Q: What does GGA-PBEsol give for YScHf (I4mm, no. 107)?
A: The lowest Γ-point phonon frequency excluding acoustic modes (imaginary reported as negative) is 95.00 cm⁻¹, the ρ_ab (phonon-limited, 300 K) is 83.74 uOhm cm, the phonon-limited electrical resistivity ρ_c at 300 K is 144.8 uOhm cm, the λ is 0.965 and the electron mean free path (EMFP) at 300 K is 1.586 nm.

Q: What does r²SCAN give for In2AlGaS4 (P1, no. 1)?
A: The bulk modulus is 35 GPa.

Task: estimate the MACE-MPA-0 (machine-learned potential) result for Mg2Zn2STe3 (Cm, no. 8).
Answer: formation energy per atom -0.76 eV/atom

Q: What does SevenNet-0 (machine-learned potential) give for Zn3Al2Se6 (R3, no. 146)?
A: The bulk modulus is 38 GPa.

Q: What does PET-MAD-S 1.6 (machine-learned potential) give for Na3H2F (Immm, no. 71)?
A: The bulk modulus is 28 GPa.

Task: estimate the r²SCAN result for W2SiGe (P2/m, no. 10) (on the lattice of Ti2SiGe).
Answer: N(E) within ~0.2 eV of E_F 0.789 states/eV per atom and ⟨v_F⟩ 4.640 10⁵ m/s

Q: What does HSE06+SOC give for RbOsF6 (R-3m, no. 166)?
A: The magnetization M is 0.36 μB/atom.

Measurements on YVO4 (I41/amd) find a volume of 13.28 Å³/atom (diffraction).
Q: What does SevenNet-0 (machine-learned potential) give for scheelite-type YVO4 (I41/a)?
A: The mean atomic volume is 12.2 A^3/atom.

Experimentally, Mn4N (Pm-3m) at ambient pressure has a volume of 11.57 Å³/atom (diffraction).
Q: What does HSE03 give for antiperovskite Mn4N (at 12 GPa)?
A: The mean atomic volume is 12.3 A^3/atom.

Task: estimate the optB88-vdW result for MoGeAs (P3212, no. 153).
Answer: formation energy per atom 0.14 eV/atom

In experiments on BaO (Fm-3m), the highest zone-centre phonon is 146 cm⁻¹ (infrared TO mode).
Q: What does r²SCAN+D3(BJ)-ATM give for BaO (P63mc, no. 186) (remark: without LO-TO splitting)?
A: The ω_max(Γ) is 375 cm⁻¹.

Task: estimate the GGA-PBEsol result for La2SSeH2 (P-3m1, no. 164).
Answer: mean atomic volume 18.1 A^3/atom

Q: What does GGA-PBEsol give for Hf3TiP4 (P3m1, no. 156) (at 2.5 GPa) (remark: without LO-TO splitting)?
A: The ω_max(Γ) is 414 cm⁻¹.

Q: What does r²SCAN give for Hf3ZrTi2Au3Cu3 (Cmm2, no. 35) (+2.4% uniaxial strain along [001], other dimensions held) (remark: without LO-TO splitting)?
A: The ω_max(Γ) is 242 cm⁻¹.

Q: What does SCAN give for Na2In4I3Cl3 (C2, no. 5) (remark: doubtful: it includes the strain energy of another functional's geometry)?
A: The formation energy referenced to the Immm phases of NaIn2I3 and NaIn2Cl3 is -13.35 meV atom⁻¹.

Task: estimate the mBEEF result for Hf3NbPd2 (P4mm, no. 99).
Answer: formation energy per atom -0.45 eV/atom

Q: What does mBEEF give for VTe2 (R3m, no. 160) (on the lattice of TaTe2)?
A: The magnetization M is 0.33 μB/atom.

Q: What does r²SCAN give for SrCaIr4Ge4 (Cmmm, no. 65)?
A: The unit cell dimension a is 5.910 angstrom, the unit-cell edge length b is 10.56 angstrom, the cell length c is 5.912 angstrom, the density ρ is 10.69 g cm⁻³, the mean nearest-neighbour (NN) spacing is 2.613 angstrom and the minimum first-shell distance around Ge is 2.455 angstrom.

Q: What does HLE17 give for MgInAlS4 (I-4, no. 82)?
A: The average electron effective mass is 0.41 m0.

Q: What does HSEsol+SOC give for ZnSb2 (Pna21, no. 33)?
A: The calculated minimum direct band gap is 1.328 eV.

Q: What does MS-B86bl give for CsLaSeTe (R3m, no. 160)?
A: The directional harmonic mean hole mass ⟨1/m_h*⟩⁻¹ is 0.649 m0.

Q: What does r²SCAN give for Cs4H4TeSSe2 (Cm, no. 8)?
A: The average high-frequency dielectric constant is 2.868 and the long-wavelength index of refraction (isotropic average) is 1.694.

Q: What does LAK give for AlSc2In (P4/mmm)?
A: The N(E) within ~0.2 eV of E_F is 0.775 states/eV per atom and the ⟨v_F⟩ is 3.454 10⁵ m/s.

Q: What does GGA-PBEsol give for YAuS2 (P2/m)?
A: The mean atomic volume is 22.4 A^3/atom.

Task: estimate the r²SCAN result for Zr6InAl (Pm-3, no. 200).
Answer: N(E) within ~0.2 eV of E_F 1.091 states/eV per atom

Q: What does HSE06 give for WCo (Pmma, no. 51) (+1.5% biaxial strain in the (001) plane)?
A: The lowest Γ-point phonon frequency excluding acoustic modes (imaginary reported as negative) is 45.38 cm⁻¹.

Q: What does HSE06 give for CaNi3Al2 (P6/mmm, no. 191)?
A: The bulk modulus is 110 GPa.

Task: estimate the r²SCAN result for BaCaMg (I4mm, no. 107) (remark: without LO-TO splitting).
Answer: ω_max(Γ) 182 cm⁻¹

Task: estimate the SevenNet-l3i5+D3(BJ) (machine-learned potential) result for K2CaI4 (C2/m, no. 12) (remark: doubtful: it relaxed to a cell whose proportions differ from the given one's by over 8%).
Answer: formation energy per atom -1.82 eV/atom

Q: What does GGA-PBEsol give for Co2Ga2Ge (P-3m1, no. 164)?
A: The calculated E_gap is 0.00 eV.

Q: What does r²SCAN give for SrCO3 (R3m, no. 160) (-1.5% uniaxial strain along [0001])?
A: The strain energy E_s is 0.590 meV atom⁻¹ and the σ (uniaxial, tension positive) is -0.641 GPa.

Q: What does r²SCAN+rVV10 give for SnTe (R-3m) (remark: without LO-TO splitting)?
A: The ω_max(Γ) is 170 cm⁻¹.